{"compound": "AgNaS", "space_group": "F-43m", "method": "HSE06 hybrid DFT", "calculated bandgap [eV]": 1.31}
{"compound": "Cd5SeTe4", "space_group": "R3m", "system": "-3% biaxial strain in the (0001) plane", "measured": "unstrained Cd5SeTe4 (alloy, F-43m): band gap 1.43 eV (photoluminescence)", "method": "r2SCAN0", "calculated minimum direct band gap [eV]": 2.039, "total energy per atom referenced to zero strain [meV/atom]": 15.28, "mean biaxial stress (tension positive) [GPa]": -2.487}
{"compound": "BiLuLi2Te4", "space_group": "P2/m", "method": "r2SCAN meta-GGA", "volume [Å3/atom]": 29.0}
{"compound": "NbW3GeSi7", "space_group": "P4mm", "method": "DFT (PBEsol)", "crystallographic density D_x [g/cc]": 9.170, "⟨d_NN⟩ [angstrom]": 2.614, "unit-cell edge length a [angstrom]": 3.222, "c [angstrom]": 15.94, "average nearest-neighbor distance at the 10-coordinate Nb site [angstrom]": 2.687}
{"compound": "Be2SSe", "space_group": "I-42d", "system": "uniaxial strain ε = +0.8% along [100]", "method": "DFT (PBEsol)", "total energy per atom referenced to zero strain [meV/atom]": 0.327, "stress along the uniaxial loading direction (positive for tension) [GPa]": 0.889}
{"compound": "Tl2MgS4", "space_group": "R-3m", "method": "r2SCAN+D3(BJ)", "lowest optical-branch frequency at the BZ center (negative for an imaginary mode) [cm-1]": 21.90}
{"compound": "Sn2Ta2S7Se", "space_group": "P3m1", "method": "HSE06+D3(BJ)", "elastic tensor component C33 [GPa]": 54.78, "elastic tensor component C44 [GPa]": 18.22, "ν_VRH": 0.233}
{"compound": "germanium tetrafluoride", "space_group": "I-43m", "system": "at a pressure of 2 GPa", "method": "HSE06+BSE", "electron–hole binding energy of the lowest direct excitonic state [eV]": 3.070, "photon energy of the first optically allowed exciton resonance [eV]": 5.793, "n at 589 nm including e–h interaction": 1.464}
{"compound": "AuV2Ti2", "space_group": "I4/mmm", "method": "r2SCAN meta-GGA", "E_form [eV/atom]": -0.22}
{"compound": "Zr2V2CN", "space_group": "P2/m", "method": "SG4", "volume [Å3/atom]": 13.3}
{"compound": "Ge3Si", "space_group": "Pmma", "system": "(010) biaxial strain, ε = -3%", "method": "GFN1-xTB (tight binding)", "total energy per atom referenced to zero strain [meV/atom]": 16.99, "mean biaxial stress (tension positive) [GPa]": -3.474}
{"compound": "wurtzite MgTe", "space_group": "P63mc", "system": "+3% shear strain between [11-20] and [1-100]", "measured": "unstrained MgTe (β, wurtzite, P63mc): static permittivity 6.1", "method": "DFT (PBEsol)", "ε(0)": 8.0}
{"compound": "Sn2TiZrC4", "space_group": "P3m1", "method": "r2SCAN meta-GGA", "volume [Å3/atom]": 15.5}
{"compound": "WHf5", "space_group": "P4/mmm", "method": "GAM", "bulk modulus [GPa]": 121}
{"compound": "Ga2Cu2Se2TeS", "space_group": "C2", "method": "DFT (PBEsol)", "calculated bandgap [eV]": 0.31}
{"compound": "Sn2CdPbTe2Se2", "space_group": "Pmmm", "method": "mBEEF", "calculated bandgap [eV]": 0.00}
{"compound": "hexagonal palladium silicide", "measured": "formation enthalpy -240 kJ/mol (298 K)", "method": "mBEEF", "remark": "doubtful: it includes the strain energy of another functional's geometry", "E_form [eV/atom]": -0.75}
{"compound": "V5Ta2", "space_group": "I4/mmm", "method": "DFT (PBEsol)", "volume [Å3/atom]": 14.4}
{"compound": "Y3SrSi4", "space_group": "Cm", "method": "r2SCAN meta-GGA", "mean density of states in a window of roughly ±0.4 eV centred on E_F [states/eV per atom]": 0.522, "mixing energy relative to YSi and SrSi in the Cmcm structure [meV/atom]": 73.29}
{"compound": "SrBaGe", "space_group": "F-43m", "method": "GLLB-SC", "m_e* [mₑ]": 1.05}
{"compound": "AlLu2Si2", "space_group": "Immm", "method": "r2SCAN meta-GGA", "mean density of states in a window of roughly ±0.2 eV centred on E_F [states/eV per atom]": 0.420}
{"compound": "Al6P3As2Sb", "space_group": "P3m1", "method": "PET-MAD-S 1.6 (machine-learned potential)", "bulk modulus [GPa]": 71}
{"compound": "CdHg2ZnTe4", "space_group": "I-4", "method": "r2SCAN meta-GGA", "remark": "without LO-TO splitting", "highest optical phonon frequency at Γ [cm-1]": 170}
{"compound": "Zn2LaBaSi2", "space_group": "P-3m1", "method": "HSE06 hybrid DFT", "remark": "without LO-TO splitting", "highest optical phonon frequency at Γ [cm-1]": 301}